Compound	Space group	System	measured	Theory	Calculated band-gap energy [eV]
monoclinic Pb7Bi4Se13	C2/m, No. 12	structure relaxed with r2SCAN+rVV10	optical gap = 0.23 eV (at an unstated temperature, by diffuse reflectance)	r²SCAN0	1.7
alpha-spodumene (LiAlSi2O6)	-	-	-	PBE0	8.3
monoclinic Tl2Hg3Te4	C2/c, No. 15	structure relaxed with r2SCAN+rVV10	optical gap = 0.9 eV (at an unstated temperature)	r²SCAN0	2.1
rocksalt samarium monotelluride	Fm-3m, No. 225	valence includes 4f, using the r²SCAN+U crystal structure	band gap = 0.65 eV	B3LYP	1.2